compound & symmetry & theory & result & observed \\
\hline
intermetallic Li$_{6}$AuZn & No. 200 & DFT-PBEsol & direction-averaged CLTE (PBEsol, full QHA, T = 300 K) 43.6 ppm/K; PBEsol thermal expansion mode cancellation ratio −α$_{neg}$/α$_{pos}$ at 300 K 1 % & - \\
cubic ZnS & - & DFT-PBEsol & direction-averaged CLTE (PBEsol, full QHA, T = 300 K) 7.1 ppm/K; PBEsol thermal expansion mode cancellation ratio −α$_{neg}$/α$_{pos}$ at 300 K 14 % & linear thermal expansion coefficient = 6.6 10⁻⁶/K (zinc blende, 298 K) \\
YPtSb & P63mc & DFT-PBEsol & direction-averaged CLTE (PBEsol, full QHA, T = 300 K) 11.8 ppm/K; fraction of the positive expansion contribution compensated by NTE modes (mode Grüneisen parameter γ$_{i}$ < 0) at 300 K, calculated with PBEsol 0.0 % & - \\
intermetallic YbPdAl & No. 62 & DFT-PBEsol & direction-averaged CLTE (PBEsol, full QHA, T = 300 K) 13.9 ppm/K; PBEsol thermal expansion mode cancellation ratio −α$_{neg}$/α$_{pos}$ at 300 K 0.0 %; mismatch between the PBEsol mean linear thermal expansion coefficient at 300 K and 21 × 10⁻⁶ K⁻¹ 8.0 ppm/K & - \\
alpha-Ti$_{3}$SiC$_{2}$ & - & DFT-PBEsol & direction-averaged CLTE (PBEsol, full QHA, T = 300 K) 7.0 ppm/K; PBEsol thermal expansion mode cancellation ratio −α$_{neg}$/α$_{pos}$ at 300 K 0.0 %; mismatch in average coefficient of linear thermal expansion (CLTE) between 300 and 1000 K against a reference of 8 × 10⁻⁶/K (PBEsol) 0.2 ppm/K & linear thermal expansion coefficient = 9.1 10⁻⁶/K (298 K) \\
Sc$_{2}$BN & No. 63 & PBEsol, fully quasi-harmonic & direction-averaged CLTE (PBEsol, full QHA, T = 300 K) 7.5 ppm/K & - \\
D024 Pd$_{3}$Ti & - & DFT-PBEsol & direction-averaged CLTE (PBEsol, full QHA, T = 300 K) 11.0 ppm/K; PBEsol thermal expansion mode cancellation ratio −α$_{neg}$/α$_{pos}$ at 300 K 0.0 %; mismatch in average coefficient of linear thermal expansion (CLTE) between 300 and 1000 K against a reference of 8 × 10⁻⁶/K (PBEsol) 2.7 ppm/K & - \\
NaCl-type ZrB & - & DFT-PBEsol & direction-averaged CLTE (PBEsol, full QHA, T = 300 K) 5.9 ppm/K; PBEsol thermal expansion mode cancellation ratio −α$_{neg}$/α$_{pos}$ at 300 K 0.0 % & - \\
intermetallic ErTl$_{3}$ & No. 221 & DFT-PBEsol & direction-averaged CLTE (PBEsol, full QHA, T = 300 K) 24.9 ppm/K; PBEsol thermal expansion mode cancellation ratio −α$_{neg}$/α$_{pos}$ at 300 K 0.0 % & - \\
Zr$_{2}$BN & No. 166 & PBEsol, fully quasi-harmonic & direction-averaged CLTE (PBEsol, full QHA, T = 300 K) 5.9 ppm/K & - \\
YB$_{2}$C$_{2}$ & No. 55 & DFT-PBEsol & direction-averaged CLTE (PBEsol, full QHA, T = 300 K) 5.0 ppm/K; PBEsol thermal expansion mode cancellation ratio −α$_{neg}$/α$_{pos}$ at 300 K 0.0 % & - \\
zirconium tin boride Zr$_{2}$SnB$_{2}$ & No. 187 & DFT-PBEsol & direction-averaged CLTE (PBEsol, full QHA, T = 300 K) 7.0 ppm/K; PBEsol thermal expansion mode cancellation ratio −α$_{neg}$/α$_{pos}$ at 300 K 0.0 % & - \\
intermetallic BaBi$_{3}$ & No. 221 & PBEsol, fully quasi-harmonic & direction-averaged CLTE (PBEsol, full QHA, T = 300 K) 48.2 ppm/K & - \\
hafnium copper antimonide Hf$_{5}$CuSb$_{3}$ & No. 193 & DFT-PBEsol & direction-averaged CLTE (PBEsol, full QHA, T = 300 K) 10.2 ppm/K; PBEsol thermal expansion mode cancellation ratio −α$_{neg}$/α$_{pos}$ at 300 K 0.0 %; mismatch in average coefficient of linear thermal expansion (CLTE) between 300 and 1000 K against a reference of 8 × 10⁻⁶/K (PBEsol) 2.1 ppm/K & - \\
Zr$_{7}$B$_{10}$N$_{2}$ & No. 166 & DFT-PBEsol & direction-averaged CLTE (PBEsol, full QHA, T = 300 K) 5.2 ppm/K; PBEsol thermal expansion mode cancellation ratio −α$_{neg}$/α$_{pos}$ at 300 K 0.0 % & - \\
nickel phosphide NiP$_{3}$ & No. 204 & DFT-PBEsol & direction-averaged CLTE (PBEsol, full QHA, T = 300 K) 7.9 ppm/K; PBEsol thermal expansion mode cancellation ratio −α$_{neg}$/α$_{pos}$ at 300 K 0.0 % & - \\
skutterudite Os$_{4}$LaSb$_{12}$ & - & DFT-PBEsol & direction-averaged CLTE (PBEsol, full QHA, T = 300 K) 8.6 ppm/K; PBEsol thermal expansion mode cancellation ratio −α$_{neg}$/α$_{pos}$ at 300 K 0.0 % & - \\
potassium samarium oxide KSmO$_{2}$ & No. 166 & PBEsol, fully quasi-harmonic & direction-averaged CLTE (PBEsol, full QHA, T = 300 K) 15.3 ppm/K & - \\
intermetallic Mg$_{3}$Rh$_{5}$ & No. 229 & DFT-PBEsol & direction-averaged CLTE (PBEsol, full QHA, T = 300 K) 12.6 ppm/K; PBEsol thermal expansion mode cancellation ratio −α$_{neg}$/α$_{pos}$ at 300 K 0.0 % & - \\
HfZr2 & P6/mmm & PBEsol, fully quasi-harmonic & direction-averaged CLTE (PBEsol, full QHA, T = 300 K) 7.5 ppm/K & - \\
CsAgTeBr & P4/nmm & DFT-PBEsol & direction-averaged CLTE (PBEsol, full QHA, T = 300 K) 34.6 ppm/K; PBEsol thermal expansion mode cancellation ratio −α$_{neg}$/α$_{pos}$ at 300 K 1 %; (∂T/∂P)_S at 300 K from PBEsol 20.8 K/GPa & - \\
rocksalt LaAs & No. 225 & PBEsol, fully quasi-harmonic & direction-averaged CLTE (PBEsol, full QHA, T = 300 K) 10.0 ppm/K & - \\
intermetallic LiNi$_{2}$Ga$_{3}$ & No. 164 & DFT-PBEsol & direction-averaged CLTE (PBEsol, full QHA, T = 300 K) 21.8 ppm/K; PBEsol thermal expansion mode cancellation ratio −α$_{neg}$/α$_{pos}$ at 300 K 0.0 %; PBEsol Bα² (bulk modulus B at 0 K, mean linear CTE α at 300 K) 44.0 J/(m³ K²) & - \\
lutetium palladium arsenide LuPdAs & No. 189 & DFT-PBEsol & direction-averaged CLTE (PBEsol, full QHA, T = 300 K) 14.6 ppm/K; PBEsol thermal expansion mode cancellation ratio −α$_{neg}$/α$_{pos}$ at 300 K 0.0 % & - \\
zincblende GeSi & No. 216 & PBEsol, fully quasi-harmonic & direction-averaged CLTE (PBEsol, full QHA, T = 300 K) 4.3 ppm/K & - \\
calcium ruthenium hydride Ca$_{2}$RuH$_{6}$ & No. 225 & PBEsol, fully quasi-harmonic & direction-averaged CLTE (PBEsol, full QHA, T = 300 K) 19.6 ppm/K & - \\
rock-salt TiC & Fm-3m & DFT-PBEsol & direction-averaged CLTE (PBEsol, full QHA, T = 300 K) 5.8 ppm/K; PBEsol thermal expansion mode cancellation ratio −α$_{neg}$/α$_{pos}$ at 300 K 0.0 %; mismatch in average coefficient of linear thermal expansion (CLTE) between 300 and 1000 K against a reference of 8 × 10⁻⁶/K (PBEsol) 0.7 ppm/K & linear thermal expansion coefficient = 7.74 10⁻⁶/K (285 to 543 K) \\
intermetallic Tm$_{2}$Zn$_{17}$ & No. 166 & DFT-PBEsol & direction-averaged CLTE (PBEsol, full QHA, T = 300 K) 21.4 ppm/K; fraction of the positive expansion contribution compensated by NTE modes (mode Grüneisen parameter γ$_{i}$ < 0) at 300 K, calculated with PBEsol 0.0 % & - \\
MgPd6BBi & F-43m & DFT-PBEsol & direction-averaged CLTE (PBEsol, full QHA, T = 300 K) 13.9 ppm/K; PBEsol thermal expansion mode cancellation ratio −α$_{neg}$/α$_{pos}$ at 300 K 0.0 % & - \\
epsilon-TiH$_{2}$ & No. 139 & PBEsol, fully quasi-harmonic & direction-averaged CLTE (PBEsol, full QHA, T = 300 K) 6.6 ppm/K & TiH2 (Fm-3m): linear thermal expansion coefficient = 12.53 10⁻⁶/K (powder, 303 to 673 K, in-situ EXAFS) \\
strontium platinum germanide SrPt$_{4}$Ge$_{12}$ & No. 204 & DFT-PBEsol & direction-averaged CLTE (PBEsol, full QHA, T = 300 K) 9.9 ppm/K; fraction of the positive expansion contribution compensated by NTE modes (mode Grüneisen parameter γ$_{i}$ < 0) at 300 K, calculated with PBEsol 8 % & - \\
potassium thorium selenide KTh$_{2}$Se$_{6}$ & No. 71 & PBEsol, fully quasi-harmonic & direction-averaged CLTE (PBEsol, full QHA, T = 300 K) 19.1 ppm/K & - \\